[LDA] orthorhombic SnCdS2 (Amm2, #38): V/N = 21 Å³/atom
[GGA-PBEsol] orthorhombic Al2GaInSb4 (Pmm2, #25): V/N = 30 Å³/atom
[GGA-PBEsol] 2H-zinc sulfide, at a pressure of 4 GPa: V/N = 18 Å³/atom; vs experimental value: ZnS (P63mc) at ambient pressure: volume 19.81 Å³/atom (diffraction)
[HSE12] tetragonal CrWTa4 (P4/mmm, #123): V/N = 17 Å³/atom
[GGA-PBEsol] Sr4O2I3Br (Cm): V/N = 30 Å³/atom
[LDA] ScHfMo4 (F-43m), at 2.5 GPa: V/N = 17 Å³/atom
[SevenNet-0 (machine-learned potential)] tetragonal calcium nickel nitride (P4_2/mmc, #131): V/N = 15 Å³/atom; vs experimental value: volume 14.98 Å³/atom (diffraction)
[r²SCAN] Sn3SSeTe (I4mm): V/N = 29 Å³/atom
[PET-OMat-S (machine-learned potential)] trigonal SnCdMgS3 (P3m1, #156), biaxially strained by -0.5% in the (11-20) plane: V/N = 21 Å³/atom
[rVV10] orthorhombic trifluorosilane (Cmc2_1, #36), at a pressure of 3 GPa: V/N = 12 Å³/atom
[PET-OMAD-S (machine-learned potential)] tetragonal Ga7NP6 (I-4m2, #119): V/N = 19 Å³/atom
[LDA] cubic CaZrF6 (Fm-3m): V/N = 18 Å³/atom